{"compound": "RuCu₃Si₈P₁₂", "space_group": "P1, no. 1", "method": "r²SCAN", "largest atomic magnetic moment [μB]": 0.27, "volume magnetization μ0M [T]": 0.00, "lowest energy among non-FM spin configurations, referenced to FM [meV per magnetic atom]": -28}
{"compound": "YCl", "space_group": "R-3m", "method": "r2SCAN+D4", "remark": "the magnetic order is undecided", "largest atomic magnetic moment [μB]": 0.27, "volume magnetization μ0M [T]": 0.18, "magnitude of the spin polarization at the Fermi level [%]": 80, "lowest energy among non-FM spin configurations, referenced to FM [meV per magnetic atom]": 1}
{"compound": "Co-Pt compound Co₈Pt", "space_group": "I4/mmm, no. 139", "method": "r2SCAN+rVV10", "largest atomic magnetic moment [μB]": 2.00, "volume magnetization μ0M [T]": 1.77, "magnitude of the spin polarization at the Fermi level [%]": 62, "lowest energy among non-FM spin configurations, referenced to FM [meV per magnetic atom]": 215}
{"compound": "Mn3Ni9Ga3Al", "space_group": "Pm-3m", "method": "r²SCAN", "largest atomic magnetic moment [μB]": 3.66, "volume magnetization μ0M [T]": 0.94, "magnitude of the spin polarization at the Fermi level [%]": 42, "lowest energy among non-FM spin configurations, referenced to FM [meV per magnetic atom]": 24}
{"compound": "copper magnesium oxide (CuMgO₂)", "space_group": "Cmme, no. 67", "method": "r²SCAN", "largest atomic magnetic moment [μB]": 0.55, "volume magnetization μ0M [T]": 0.00, "lowest energy among non-FM spin configurations, referenced to FM [meV per magnetic atom]": -99}
{"compound": "lammerite (Cu3(AsO4)2)", "space_group": "P21/c", "method": "r²SCAN", "largest atomic magnetic moment [μB]": 0.68, "volume magnetization μ0M [T]": 0.00, "lowest energy among non-FM spin configurations, referenced to FM [meV per magnetic atom]": -16}
{"compound": "yttrium platinum sulfide (Y₄PtS₂)", "space_group": "Cmcm, no. 63", "method": "r²SCAN", "remark": "the magnetic order is undecided", "largest atomic magnetic moment [μB]": 0.04, "volume magnetization μ0M [T]": 0.03, "magnitude of the spin polarization at the Fermi level [%]": 6}
{"compound": "V₃Si₂O₈", "space_group": "Cmce, no. 64", "method": "r²SCAN", "largest atomic magnetic moment [μB]": 1.77, "volume magnetization μ0M [T]": 0.00, "lowest energy among non-FM spin configurations, referenced to FM [meV per magnetic atom]": -118}
{"compound": "manganese nitride (MnN)", "space_group": "R3m, no. 160", "measured": "MnN (θ, tetragonally distorted rocksalt, I4/mmm): ordered moment = 3.3 μB (for Mn, 298 K, neutron powder diffraction)", "method": "HSE", "largest atomic magnetic moment [μB]": 3.31, "volume magnetization μ0M [T]": 0.00, "lowest energy among non-FM spin configurations, referenced to FM [meV per magnetic atom]": -58}
{"compound": "double perovskite Sr₂CuTeO₆", "measured": "ordered moment = 0.69 μB (tetragonal double perovskite, powder, for Cu, 1.5 K, neutron diffraction)", "method": "r²SCAN", "largest atomic magnetic moment [μB]": 0.68, "volume magnetization μ0M [T]": 0.00, "lowest energy among non-FM spin configurations, referenced to FM [meV per magnetic atom]": -2}
{"compound": "C15 LuFe₂", "space_group": "Fd3̄m, no. 227", "measured": "ordered moment = 1.7 μB (C15 cubic Laves, for Fe, neutron diffraction), saturation moment per atom = 0.99 μB (4.2 K, saturation magnetization)", "method": "r²SCAN", "largest atomic magnetic moment [μB]": 2.51, "volume magnetization μ0M [T]": 0.92, "magnitude of the spin polarization at the Fermi level [%]": 74, "lowest energy among non-FM spin configurations, referenced to FM [meV per magnetic atom]": 82}
{"compound": "scandium tin nitride (Sc₄Sn₂N)", "space_group": "I4/mmm, no. 139", "method": "r²SCAN", "remark": "the magnetic order is undecided", "largest atomic magnetic moment [μB]": 0.09, "volume magnetization μ0M [T]": 0.05, "magnitude of the spin polarization at the Fermi level [%]": 40, "lowest energy among non-FM spin configurations, referenced to FM [meV per magnetic atom]": 0.0}